| Crystal | Symmetry | System | Theory | Remark | Result | measured |
|---|---|---|---|---|---|---|
| Hg₂In₂S (112̄0) surface | R3̄m | - | r2SCAN+rVV10 | - | work function 4.06 eV | - |
| CeThSi₄ (112) surface | I4̄m2 | - | RPBE | - | adsorption energy of whole N2 in RPBE -0.12 eV | - |
| MgPd₁₆Si₁₅ | Cm | - | r2SCAN meta-GGA | - | density 7.50 g/cm³; energy above competing phases 8 meV/atom; cohesive energy 4.82 eV/atom; states at Fermi level 0.24 per eV per atom | - |
| Pd₁₃Ga₅ (401̄) surface | C2/m | - | r2SCAN meta-GGA | - | surface energy 1.48 J/m2 | - |
| Ni3InN | Pm-3m | (211) surface, no spin | r2SCAN meta-GGA | - | surface energy 1.51 J/m2 | - |
| PbCN₂ | R3̄m | - | HSE06 hybrid DFT | - | computed band gap 1.79 eV | - |
| Ba3Sn2 | P43212 | - | r2SCAN meta-GGA | - | density 5.36 g/cm³; energy above competing phases -3 meV/atom; cohesive energy 3.33 eV/atom | - |
| 6H hexagonal perovskite Ba₃SrTa₂O₉ | - | - | r2SCAN+U ΔSCF, scaled to measurement | - | estimated energy of Ce³⁺'s lowest 4f-5d absorption 3.01 eV | - |
| Bi₃TeS₆ (001) surface | P2₁/m | - | BEEF-vdW, on RPBE's structures | - | adsorption energy of H by BEEF-vdW 0.33 eV | - |
| SrHgSiSe₄ | Ama2 | - | HSE06 hybrid DFT | - | computed band gap 2.36 eV | - |
| FeCo₅Al₄ | P4/mmm | - | r2SCAN meta-GGA | - | energy of formation -0.47 eV/atom | - |
| Sr₂₄Hf₅SnO₃₆ | P3̄ | - | r2SCAN meta-GGA | - | net moment 0.00 μB/atom | - |
| Ti2N | Cmcm | - | r2SCAN meta-GGA | - | energy of formation -1.30 eV/atom | Ti2N (P42/mnm): formation enthalpy = -397.4 kJ/mol, or -1.373 eV/atom (handbook value quoted as experimental) |
| Cu₂MgSnTe₄ (211) surface | I4̄ | - | r2SCAN meta-GGA | - | surface energy 0.40 J/m2 | - |
| NdCu₄Si₂ | Cmmm | - | r2SCAN meta-GGA | 4f moments left out | net moment 0.00 μB/atom | - |
| Sc₄C₃ | I4̄3d | cadmium interstitial (Cdᵢ) | r2SCAN meta-GGA | - | volume that one added Cd atom takes up 36.4 Å³; change of the cell's net moment with one Cd atom added 0.00 μB | - |
| Mg₁₆TeSe₈S₇ | I4̄2m | - | r2SCAN with spin-orbit coupling | - | spin splitting at the valence edge in r2SCAN 0.000 meV; linear coefficient of the valence edge's spin splitting in r2SCAN 0.02 eV Å; share of Rashba's pattern in the valence edge's spins in r2SCAN 0.00 %; spin splitting at the conduction edge in r2SCAN 0.000 meV; linear coefficient of the conduction edge's spin splitting in r2SCAN 0.00 eV Å | - |
| Th2SbP | R-3m | - | r2SCAN meta-GGA | - | bulk modulus 97 GPa | - |
| Dy4SnTe3 | I4/mmm | - | r2SCAN meta-GGA | - | bulk modulus 65 GPa | - |
| La5B4N9 | Pbcm | - | r2SCAN meta-GGA | - | computed band gap 1.56 eV | - |
| InAsSe | Pm | - | HSE06 hybrid DFT | - | computed least direct gap 1.51 eV | - |
| BaZn₂O₃ | Cmc2₁ | - | r2SCAN meta-GGA | - | density 5.85 g/cm³; energy above competing phases 8 meV/atom; cohesive energy 4.27 eV/atom | - |
| FeCu2Al4 | I4/mmm | - | r2SCAN meta-GGA | - | bulk modulus 120 GPa | - |
| Mg₈Hg₃BeS₁₂ (31̄2) surface | P1 | - | r2SCAN meta-GGA | - | surface energy 0.54 J/m2 | - |
| AuBe5-type HfNi₅ | - | - | r2SCAN meta-GGA | - | volume 12.1 Å³/atom | - |
| RbCu2Sb2 | I4/mmm | - | r2SCAN meta-GGA | - | net moment 0.00 μB/atom | - |
| MgHg4S5 | I-4m2 | - | r2SCAN+rVV10 | - | net moment 0.00 μB/atom | - |
| Mn(NO₃)₂ | Pa3̄ | - | r2SCAN+rVV10 | - | net moment 0.00 μB/atom | - |
| Ce₂(CN₂)N₂ | P3̄m1 | - | r2SCAN meta-GGA | - | net moment 0.00 μB/atom | - |
| AgCuCdSiTe₄ (102) surface | I4̄ | - | HSE06, as a correction to r2SCAN+rVV10 | - | ionisation energy by HSE06 5.40 eV; electron affinity by HSE06 at the most stable face 4.23 eV | - |
| Gd3Si2O8Br | Pnma | - | r2SCAN meta-GGA | - | volume 14.2 Å³/atom | - |
| RaFe₂(PO₄)₂ | P2₁/c | - | r2SCAN+U | - | shear modulus 32 GPa; Young's modulus 83 GPa | - |